First-principles data

Compound  Symmetry  Case  Theory  Remark  Result  lab value
tetragonal BaAl₄  I4/mmm  neutral Al vacancy defect (5-fold site), 25-atom simulation cell, +1.5% equibiaxial strain parallel to (001)  DFT-LDA  -  electronic DOS in a window of about ±0.4 eV centered on the Fermi energy 0.348 states/eV per atom  -
antifluorite lithium oxide  -  (110) surface plane, 14.7-Å-thick slab  SevenNet-l3i5 (machine-learned potential)  -  surface formation energy 0.90 J m⁻²  -
α-silicon nitride  -  -  r2SCAN+D3(BJ)  doubtful: it includes the strain energy of another functional's geometry  enthalpy of formation -1.38 eV atom⁻¹  formation enthalpy -828.7 kJ/mol, or -1.227 eV/atom (powder, 298.15 K, fluorine combustion calorimetry)
lead(II) bromide (PbBr₂)  -  freestanding sheet  DFT (r2SCAN)  -  lattice constant a 4.442 Å; mean distance to the closest neighbouring atom 3.057 Å; distance between the outermost atomic planes 3.325 Å; mean nearest-neighbour (NN) distance of lead for a coordination number of 6 3.057 Å  -
rhombohedral YLu₃O₆  R3  -  DFT (PBEsol)  -  mean atomic volume 14.4 Å³ per atom  -
Nb2W2MoS10  Cm  -  MACE-MPA-0 (machine-learned potential)  doubtful: it includes the strain energy of another functional's geometry  enthalpy of formation -0.90 eV atom⁻¹  -
monoclinic KMnS₂  C2/c  (001) surface plane, 4.9-Å-thick slab  DFT (PBE)  -  surface formation energy 0.51 J m⁻²  -
hexagonal LaSb₂As₃  P6̄m2  neutral As vacancy defect (next to 3 La and 3 Sb), cell size N_atoms = 24  DFT (PBE)  -  electronic DOS in a window of about ±0.4 eV centered on the Fermi energy 0.458 states/eV per atom  -
Hf2Ti2NbN5  Imm2  (010) surface, 4.4 Å film  DFT (r2SCAN)  doubtful: it includes the strain energy of another functional's geometry  surface formation energy 1.48 J m⁻²  -
monoclinic ordered Ga₀.₂₅Al₀.₇₅P₀.₂₅As₀.₇₅  Cm  (010) surface plane, 6.0-Å-thick slab  DFT (r2SCAN)  -  ionization energy 5.62 eV  -
TiVS2  Pmc21  (010) surface, 5.8 Å film  DFT-LDA  -  electronic DOS in a window of about ±0.2 eV centered on the Fermi energy 0.849 states/eV per atom  -
double perovskite LiBa₂ReO₆  -  (110) surface plane, 5.7-Å-thick slab  DFT (PBEsol)  -  conduction band minimum below the vacuum level 3.24 eV  -
rhombohedral CrMnTe₂  R3m  (112̄0) surface plane, 8.9-Å-thick slab  DFT (PBE)  -  work function Φ 4.76 eV  -
TaMoN2  P-3m1  (10-10) surface, 9.9 Å film  DFT (PBE)  doubtful: it includes the strain energy of another functional's geometry  surface formation energy 2.02 J m⁻²  -
In₅GaSe₆  -  freestanding sheet  DFT (r2SCAN)  doubtful  conduction band minimum below the vacuum level 4.21 eV  -
tetragonal ordered CsCl₀.₅Br₀.₅  P4/mmm  substitutional O on the Cl site, site fraction 1/8  HSE06+D3(BJ)  -  calculated occupied-unoccupied gap 3.594 eV; total spin magnetic moment of the cell 1 μB; largest local magnetic moment (spin contribution) 0.720 μB  -